Calculated properties

| Compound | Space group | System | Theory | Result | measured |
|---|---|---|---|---|---|
| orthorhombic CsPbBr3 | Pnma, no. 62 | - | vdW-DF-cx | elastic stiffness coefficient c33 16.7 GPa; elastic stiffness coefficient c44 5.7 GPa; elastic stiffness coefficient c66 6.9 GPa | - |
| Co2MnSn | Fm-3m | - | OFR2 | average volume per atom 12.9 A^3/atom | volume = 13.57 Å³/atom (diffraction) |
| Heusler Ru2TiSn | Fm-3m, no. 225 | - | r2SCAN | average volume per atom 15.3 A^3/atom | - |
| diopside (CaMgSi2O6) | - | - | r²SCAN+rVV10 | cohesive energy per atom 6.32 eV/atom | - |
| cubic Heusler Ni2MnGa | - | - | HSE06 | magnetization M 1.50 μB per atom | saturation moment per atom = 1.04 μB |
| Ba(IO3)2·H2O | C2/c | - | revPBE+D3 | lattice parameter a 13.371 angstrom; lattice parameter b 8.021 angstrom; lattice constant c 9.062 angstrom; lattice angle β 131.25 deg | b = 7.981 Å (single crystal, 295 K, single-crystal X-ray diffraction, on the paper's own axes) |
| cubic BaSnO3 | Pm-3m | - | revPBE+D3 | compression modulus 138 GPa | bulk modulus = 145.8 GPa (polycrystal, 95% dense, ultrasonic pulse-echo) |
| B1 BaO | - | - | PET-OMat, harmonic, on a structure that the potential relaxed and DFT didn't | ν_TO(Γ) 95.8 1/cm | zone-centre TO phonon = 132 cm⁻¹ (cubic) |
| Sc2Al | P6_3/mmc, no. 194 | - | PBE0 | local spin moment on Sc 0.17 Bohr magnetons | - |
| KNb3O8 | Cmcm, no. 63 | - | SCAN | average volume per atom 15.0 A^3/atom | volume = 14.91 Å³/atom (diffraction) |
| orpiment (As2S3) | - | r2SCAN+rVV10 optimized structure | r²SCANh | calculated E_g 2.68 eV | band gap = 2.5 eV (monoclinic) |
| ZrW2O8 | P213 | - | optB86b-vdW | isotropic shear modulus 29.7 GPa; Young's modulus (isotropic average) 80.7 GPa; ν (polycrystalline) 0.356; elastic stiffness coefficient c11 145 GPa; elastic stiffness coefficient c12 68.1 GPa; elastic stiffness coefficient c13 68.1 GPa | C11 = 127.6 GPa (alpha, cubic, single crystal, 300 K, pulse-echo ultrasound), C12 = 75.5 GPa (0 K, resonant ultrasound) |